Ga2Al2Sb3P [P3m1, no. 156], (0001) plane strained biaxially by +1.5%
functional: PET-OMat-S (machine-learned potential)
E_strain: 4.571 meV/atom
average in-plane stress (tensile positive): 1.709 GPa

CeC3O6H3 [R3m], -2% biaxial strain in the (0001) plane
functional: PBEsol
remark: doubtful
density of electronic states g(E) within roughly 0.4 eV on either side of the Fermi level: 0.518 states/eV per atom

Pb2NbSnO6 [P4/mmm, no. 123]
functional: PBEsol
average volume per atom: 13.5 Å^3/atom

CoAg [P-6m2], -2% biaxial strain in the (11-20) plane
functional: PBEsol
density of electronic states g(E) within roughly 0.2 eV on either side of the Fermi level: 1.186 states/eV per atom
average Fermi velocity: 2.900 10⁵ m/s
DOS spin polarization near EF: -74.75 %
largest atomic spin magnetic moment: 1.725 μ_B
average in-plane stress (tensile positive): -4.728 GPa

AlVO4 [P-421m]
functional: PBEsol
cell length a: 4.526 angstrom
c-axis lattice parameter: 5.611 angstrom
volumetric mass density: 4.100 g/cm3
average nearest-neighbour interatomic distance: 1.804 angstrom
minimum first-shell distance around Al: 1.806 angstrom
d_max from Al to its first coordination shell: 1.806 angstrom

Al2PAs [P-4m2], -1.2% biaxial strain in the (001) plane
functional: optB86b-vdW
average volume per atom: 21.6 Å^3/atom

AlBNSb [P-6m2, no. 187]
functional: LDA
G_VRH: 35.96 GPa
aggregate Young's modulus Y (VRH): 91.91 GPa
elastic constant C11: 325.4 GPa
elastic constant C12: 125.5 GPa
elastic constant C13: 8.13 GPa
elastic constant C33: 33.11 GPa

Ga6SbBi5 [Pmm2, no. 25]
functional: MACE-MPA-0 (machine-learned potential)
lowest ω_opt(Γ) (< 0 if imaginary): 30.31 1/cm

Ga2SeTe2, two-dimensional (2D) nanosheet, lattice parameters set to Sc2SeTe2 values
functional: r2SCAN
density of electronic states g(E) within roughly 0.2 eV on either side of the Fermi level: 0.395 states/eV per atom

Sn [P6_3/mmc, no. 194]
functional: LDA
average volume per atom: 32.9 Å^3/atom
observed: Sn (I41/amd): volume = 27.05 Å³/atom (diffraction)

ordered W0.25Mo0.75Te2 [Pmm2, no. 25]
functional: r2SCAN
calculated lowest direct bandgap: 0.933 eV

cubic Mg2Sn
functional: PET-OMat-S (machine-learned potential)
remark: without LO-TO splitting
highest phonon wavenumber at q = 0 (without LO–TO splitting): 205 1/cm
observed: highest zone-centre phonon = 221 cm⁻¹ (antifluorite, ceramic, 300 K, Raman spectroscopy)

ordered In0.5Al0.5Bi [P-4m2, no. 115], (001) plane strained biaxially by +2.4%
functional: rSCAN
E_strain: 6.692 meV/atom
average in-plane stress (tensile positive): 1.247 GPa

LaCrGe3 [P6_3/mmc, no. 194], (10-10)-plane biaxial strain: +3%, cell clamped out of plane
functional: PBEsol
net spin moment: 0.26 μB/atom
observed: unstrained LaCrGe3 (hexagonal, P63/mmc): saturation moment per atom = 0.25 μB

NbSiO4 [P2, no. 3]
functional: vdW-DF-cx
remark: doubtful: it includes the strain energy of another functional's geometry
E_f: -2.42 eV per atom

3C-SiC [F-43m, no. 216], (111) plane strained biaxially by -1.5%
functional: PBE+D3
calculated energy band gap: 1.26 eV
observed: unstrained SiC (β, sphalerite, F-43m): band gap = 2.3 eV (298 K)

AgCuAl [P3m1], at 9 GPa
functional: r2SCAN
calculated energy band gap: 0.00 eV

GaB3N3P [Pmm2, no. 25]
functional: PBE+D3(BJ)
directional harmonic mean hole mass ⟨1/mh*⟩⁻¹: 0.609 m₀

HfZr2NbO8 [P-4m2, no. 115]
functional: PBE
remark: doubtful
density of electronic states g(E) within roughly 0.4 eV on either side of the Fermi level: 0.257 states/eV per atom

Hf2ZrSe4Te2 [P3m1, no. 156]
functional: rev-vdW-DF2
E_f: -1.17 eV per atom

CsCrBr3 [C2/m, no. 12]
functional: MACE-MPA-0 (machine-learned potential)
average volume per atom: 35.3 Å^3/atom
observed: CsCrBr3 (P63mc): volume = 32.44 Å³/atom (diffraction)

C, two-dimensional (2D) nanosheet, biaxial in-plane strain ε = +3%
functional: PBE
remark: doubtful
vacuum work function: 4.56 eV

InBPAs [Pmm2]
functional: PBE+D3(BJ)
calculated energy band gap: 0.00 eV

Ag2Te [Cmce, no. 64]
functional: SevenNet-0 (machine-learned potential)
bulk modulus B: 52 GPa
observed: Ag2Te (monoclinic beta-Ag2Te, P21/c): bulk modulus = 66.48 GPa (powder, 300 K, high-pressure XRD)

Ir5Ni3Ge4 [Pmm2, no. 25]
functional: SevenNet-0 (machine-learned potential)
remark: doubtful: it relaxed to a cell whose proportions differ from the given one's by over 8%
average volume per atom: 13.9 Å^3/atom

MgZn2-type YRu2
functional: PBEsol
E_f: -0.27 eV per atom

TaVSe5 [I4mm, no. 107], under 6 GPa
functional: PBEsol
volumetric mass density: 6.608 g/cm3
average nearest-neighbour interatomic distance: 2.351 angstrom
minimum first-shell distance around Se: 2.300 angstrom
d_max from Se to its first coordination shell: 2.661 angstrom
relative change in volume ΔV/V0: -37.91 %

Ge2SnSe2Te [Imm2, no. 44]
functional: rev-vdW-DF2
remark: doubtful: the gap is so narrow that the bands may be crossed or inverted
calculated energy band gap: 0.13 eV

NbTi2VS8 [P2/m]
functional: SevenNet-0 (machine-learned potential)
average volume per atom: 19.2 Å^3/atom

LaYNb2O8 [C2, no. 5], (010) plane strained biaxially by +4.5%
functional: HSE06@PBE
calculated lowest direct bandgap: 5.526 eV

PbTeO3 [P2_1/m, no. 11]
functional: r2SCAN
calculated lowest direct bandgap: 2.560 eV

HfZr2TiO8 [Cmmm], -2% biaxial strain in the (001) plane
functional: HSE06
calculated energy band gap: 4.19 eV